Calculated properties

When AlAs (aluminum arsenide) is calculated with PBEsol, the G_Hill is 39.38 GPa, the Young's modulus (Voigt–Reuss–Hill average) is 99.98 GPa, the single-crystal elastic constant C11 is 107.8 GPa, the single-crystal elastic constant C12 is 54.58 GPa and the single-crystal elastic constant C44 is 51.22 GPa. Experimentally, it has a shear modulus of 42.4 GPa, a Young's modulus of 116 GPa, a C11 of 119.9 GPa (zincblende), a C12 of 57.2 GPa (zinc blende, 300 K) and a C44 of 59.5 GPa (zinc blende, 300 K).
When monoclinic ordered PbS0.5Se0.5 [C2/m, monoclinic] (-3% biaxial strain in the (001) plane) is calculated with r2SCAN+SOC, the computed VBM–CBM gap is 0.00 eV. Measurements on unstrained PbS0.5Se0.5 (alloy, Fm-3m) find a band gap of 0.33 eV (300 K).